DFT results

PW91 gives the (001) surface of ScLuO3 (C2/m) (11.7 Å film) an ionization energy of 6.12 eV.
DFT (PBE) predicts that the (11-20) surface of hexagonal diamond elemental silicon (P6_3/mmc, hexagonal) (slab thickness 11.4 Å, H-passivated) has an ionization energy of 4.64 eV.
PBE0@PBE predicts that a sheet of HfZr2Se6 (P-31m) (1 layer) has an ionization energy of 6.27 eV.
PBE0@PBE gives the (11-20) surface of ordered Mg0.5Zn0.5O (P3m1, trigonal) (thickness t = 9.9 Å) an ionization energy of 7.66 eV.
HSEsol gives a sheet of In2Sb6Se6TeS5 (remark: doubtful) an ionization energy of 5.72 eV.
DFT (LDA) gives an ultrathin sheet of ordered GaSe0.5S0.5 (P3m1, trigonal) (thickness 1 layer) (remark: doubtful) an ionization energy of 6.47 eV.
DFT (LDA) predicts that the (10-10) surface of GaAl5N6 (P31m, trigonal) (thickness t = 4.7 Å) has an ionization energy of 5.66 eV.
DFT (PBE) predicts that the (11-20) surface of MoHfN2 (P-6m2, hexagonal) (thickness t = 4.4 Å) has an ionization energy of 3.49 eV.
DFT (r2SCAN) gives the (010) surface of ditantalum pentoxide (Cmmm, orthorhombic) (thickness t = 19.5 Å) an ionization energy of 5.87 eV.
In experiments on CdTe (F-43m), the ionisation energy is 5.7 eV. SCAN gives the (11-20) surface of wurtzite CdTe (P63mc) (11.5 Å film) an ionization energy of 5.57 eV.
DFT (PBEsol) predicts that the (0001) surface of hafnium(IV) carbide (P6_3/mmc, hexagonal) (thickness t = 4.6 Å) has an ionization energy of 4.00 eV.
HSE06@PBE gives the (100) surface of ZnHgMgTe3 (Imm2, orthorhombic) (thickness t = 6.7 Å) an ionization energy of 5.58 eV.
DFT (PBEsol) predicts that the (110) surface of LiSi2N3 (Cmc2_1, orthorhombic) (thickness t = 9.2 Å) has an ionization energy of 5.54 eV.
DFT (PBE) predicts that the (11-20) surface of ordered Mg0.25Zn0.75O (P3m1, trigonal) (thickness t = 8.1 Å) has an ionization energy of 5.88 eV.
DFT (PBEsol) gives the (010) surface of FeAsCl (Pmn2_1, orthorhombic) (thickness t = 17.2 Å) (remark: doubtful) an ionization energy of 4.87 eV.
HSE06@PBE gives a (110) film of InAs (about 9 Å thick, with N for the outermost As) an ionization energy of 5.23 eV.
DFT (PBE) gives the (11-20) surface of CdZnSe2 (P3m1) (6.1 Å film) an ionization energy of 5.87 eV.
hybrid DFT (HSE06) predicts that Ge substituting for Ga in a sheet of GaS (1 in 18) has an ionization energy of 4.25 eV.
When Cs2SnI6 (Fm-3m) is measured, the ionisation energy is 5.94 eV (powder, 300 K, UPS). HSE06@PBE gives the (111) surface of vacancy-ordered double perovskite dicesium tin hexaiodide (thickness t = 20.9 Å) an ionization energy of 6.34 eV.
PBE0@PBE gives the (100) surface of ordered Ge0.5Si0.5O2 (P-42_1m, tetragonal) (thickness t = 6.5 Å) an ionization energy of 10.26 eV.
DFT (PBEsol) gives a sheet of Si7C an ionization energy of 4.76 eV.
PBE+D3(BJ) predicts that the (010) surface of lautite (CuAsS) (thickness t = 3.8 Å) has an ionization energy of 5.03 eV.
DFT (PBEsol) gives the (001) surface of ordered Zr0.5Ti0.5O2 (P2/c, monoclinic) (thickness t = 5.1 Å) an ionization energy of 5.98 eV.
hybrid DFT (HSE06) predicts that an ultrathin sheet of WCu2S2Se2 (Cmm2, orthorhombic) (thickness 1 layer) (remark: doubtful) has an ionization energy of 6.25 eV.